First-principles data

1. RbKNaCuF6 in F-43m, No. 216: SOGGA magnetization M 0.20 μ_B/atom
2. Ti4SnSiC2 in P-6m2, +1% uniaxial strain along [11-20]: v2-sregTM density of states within about 0.2 eV of the Fermi energy 0.408 states/eV per atom
3. PbGeSi4N8 in I-4, No. 82: r²SCAN calculated minimum vertical band gap 2.477 eV
4. CrTa2Se4 in C2/m, No. 12, on the lattice of HfTa2Se4: r²SCAN magnetization M 0.55 μ_B/atom
5. SrAuBi in P6_3/mmc, No. 194: TPSS V/N 30.1 Å^3/atom; vs observed: volume 28.80 Å³/atom (diffraction)
6. VPb2 in P6_222, No. 180: HSE12 (remark: not the ground state) V/N 25.9 Å^3/atom
7. CaFeSi2 in Cmcm, No. 63: PBEsol V/N 16.6 Å^3/atom
8. CsCrS2O8 in P-3, No. 147: MACE-MPA-0 (machine-learned potential) Hill-averaged shear modulus G_H 22.24 GPa, Hill Young's modulus E_H 54.35 GPa, C11 73.15 GPa, C12 10.48 GPa, C13 19.27 GPa, C33 50.34 GPa
9. rhombohedral Ba2BiSbO6, +1% biaxial strain in the (0001) plane, other dimensions held: HSE06 calculated minimum vertical band gap 3.926 eV, median energy of optical excitations 8.833 eV, strain energy per atom 2.702 meV per atom, mean in-plane stress σ_∥ (positive = tensile) 3.033 GPa
10. AgHF2 in P63/mmc, +0.8% biaxial strain in the (0001) plane: MS1 calculated VBM–CBM gap 1.89 eV
11. URh2Pb2 in I4/mmm, No. 139: PBEsol crystallographic density D_x 13.12 g cm⁻³, nearest-neighbor distance averaged over all atoms 2.771 angstrom, unit-cell edge length a 4.261 angstrom, c lattice constant 11.96 angstrom, average nearest-neighbor distance at the 5-coordinate Pb site 2.683 angstrom
12. BeP2 in P21/c, -0.5% biaxial strain in the (010) plane: GLLB-SC calculated VBM–CBM gap 1.67 eV